Computed values

beta-cristobalite SiO₂ (No. 122), -1% (001) biaxial strain by PBEsol => volume 15 Å³ per atom [expt.: unstrained SiO2 (P3121): volume = 12.56 Å³/atom (diffraction)]
ordered AgBr₀.₅Cl₀.₅ (No. 123) by PBEsol => shear modulus (Hill average) 9.42 GPa, Young's modulus (Hill average) 26.71 GPa, highest zone-centre vibration of the computed cell 161.9 cm⁻¹, energy of mixing from AgCl and AgBr in the Fm-3m structure 5.808 meV/atom, Poisson's ratio (Hill average) 0.418, longitudinal speed of sound in a polycrystal 3.247 km/s
body-centered cubic V by PBE => bulk modulus 181 GPa [expt.: bulk modulus = 161.9 GPa (isothermal)]
zinc-blende BP (No. 216), uniaxial [111] strain of -2.4% by GFN1-xTB (tight binding) => energy relative to the unstrained cell 7.997 meV/atom, uniaxial stress, positive in tension -9.031 GPa
SrH₂ (No. 225) by r2SCAN => volume 17 Å³ per atom [expt.: SrH2 (Pnma): volume = 14.93 Å³/atom (293 K, diffraction)]
LaB6 (Pm-3m), -1.6% biaxial strain in the (001) plane by PBEsol => density of states within about 0.2 eV of the Fermi level 0.125 states/eV per atom, energy relative to the unstrained cell 8.470 meV/atom, mean in-plane stress, positive in tension -8.771 GPa
BaAlGeH (No. 156) by HSE06@PBE => theoretical band gap 1.2 eV
HfVCSi (No. 123) by PET-OMat-S (machine-learned potential) => elastic constant C44 43.63 GPa, Poisson's ratio (Hill average) 0.293, longitudinal speed of sound in a polycrystal 5.536 km/s, transverse speed of sound in a polycrystal 2.993 km/s, elastic Debye temperature 409.2 K